DFT results

We ran PW91 on a (100) slab of rutile WO2 in P4_2/mnm, tetragonal (12.5 Å slab) and found that its work function is 6.0 eV. Experiment gives WO2 (P21/c) a work function of 4.95 eV.

We ran r²SCAN on a slab model of the (0001) surface of Pb (approximately 15 Å thick, with Ge on the outermost Pb sites) and found that its work function is 4.5 eV.

When the (110) surface of WAl4 in I4/m (13.9 Å film) is calculated with WC, the work function is 4.0 eV.

When a (111) film of Fe (about 7 Å thick, with Ni for the outermost Fe) is calculated with GGA-PBEsol, the work function is 4.6 eV.

We ran GGA-PBE on a (11-20) slab of MoSiC2 in P3m1, trigonal (4.7 Å slab) and found that its work function is 4.5 eV.

We ran AM05 on the (10-10) surface of hcp Ru in P63/mmc (9.3 Å film) and found that its work function is 4.5 eV. Measurements on it find a work function of 4.6 eV (single crystal, (10-10) face, recommended from several methods).

We ran GGA-PBE on a (010) slab of PtNiSi2 in Pmc2_1, orthorhombic (5.9 Å slab) and found that its work function is 4.7 eV.

We ran r2SCAN+rVV10 on a sheet of MoReS2Te2 in Cm (2 layers) (remark: doubtful) and found that its work function is 4.0 eV.

We ran GGA-PBEsol on the (110) surface of rock-salt CdS in Fm-3m (17.2 Å film) and found that its work function is 5.0 eV. In the lab, CdS (wurtzite, P63mc) shows a work function of 4.4 eV (n-type).

We ran GGA-PBEsol on a (11-20) slab of RuNiAl4 in R-3m, rhombohedral (4.0 Å slab) and found that its work function is 4.4 eV.

When the (11-20) surface of MnTe in P63/mmc (8.3 Å film) is calculated with HSEsol (remark: not the ground state; doubtful: this k-mesh is coarse for a metal), the work function is 4.7 eV. Experimentally, MnTe (P63mc) has a work function of 4.2 eV (film, UPS).

We ran GGA-PBEsol on a slab model of the (001) surface of MoNi (~11 Å thick ({001} of the parent tetragonal lattice)) and found that its work function is 4.3 eV.

We ran GGA-PBEsol on a (010) slab of WMoSi4 in Cmmm, orthorhombic (7.8 Å slab) and found that its work function is 4.5 eV.

We ran GGA-PBEsol on the (10-10) surface of W2Ta in P-3m1 (11.8 Å film) and found that its work function is 4.3 eV.

We ran vdW-DF2 on a (110) slab of CaF2-type NiSi2 (9.5 Å slab) and found that its work function is 4.8 eV. As measured, NiSi2 (Fm-3m) has a work function of 5.03 eV.

We ran GGA-PBE on a (010) slab of MgCdZn2O4 in Amm2, orthorhombic (12.0 Å slab) and found that its work function is 5.4 eV.

When a slab model of the (11-20) surface of CaSi2 (approximately 12 Å thick, with La on the outermost Ca sites) is calculated with GGA-PBE, the work function is 3.7 eV.

When a (110) slab of beta-LiAl in Fd-3m, cubic (8.9 Å slab) is calculated with r²SCAN, the work function is 4.1 eV.

We ran GGA-PBEsol on a (11-20) slab of BaSrGa3Al in P3m1, trigonal (8.8 Å slab) and found that its work function is 3.3 eV.

When a (11-20) slab of AuAlSn2 in P-3m1, trigonal (4.5 Å slab) is calculated with GGA-PBE, the work function is 4.2 eV.

When a slab model of the (100) surface of VO2 (approximately 11 Å thick, with S on the outermost O sites) is calculated with PW91, the work function is 5.9 eV.

When a slab model of the (001) surface of Zr2Ag (approximately 12 Å thick, with Ti on the outermost Zr sites) is calculated with WC, the work function is 3.1 eV.

We ran PBE+D4 on the (001) surface of rock-salt LaSe in Fm-3m (12.2 Å film) and found that its work function is 2.5 eV.

When a (001) film of NiSi (about 9 Å thick) is calculated with LDA, the work function is 5.0 eV.

We ran GGA-PBEsol on a (100) film of TiSi (about 10 Å thick, with C for the outermost Si) and found that its work function is 3.0 eV.

We ran GGA-PBEsol on a (001) film of Hf2Au (about 12 Å thick, with Zr for the outermost Hf) and found that its work function is 4.1 eV.

We ran GGA-PBE on a slab model of the (311) surface of Sr (approximately 8 Å thick, with Cs on the outermost Sr sites) and found that its work function is 2.1 eV.

We ran LDA on a two-dimensional crystal of CuGaI4 in C2/m, monoclinic (2-layer slab) and found that its work function is 4.9 eV.

We ran GGA-PBE on a (110) slab of FeCoB in Fmmm, orthorhombic (7.2 Å slab) and found that its work function is 4.4 eV.

When a (001) slab of TaMo2 in Cmcm, orthorhombic (4.5 Å slab) is calculated with WC, the work function is 4.3 eV.

When a (001) slab of PdP2 in C2/c, monoclinic (12.4 Å slab) is calculated with GGA-PBE, the work function is 5.0 eV.

We ran r2SCAN+D3(BJ) on a two-dimensional crystal of Sn4Te3S3Se2 (remark: doubtful) and found that its work function is 5.3 eV.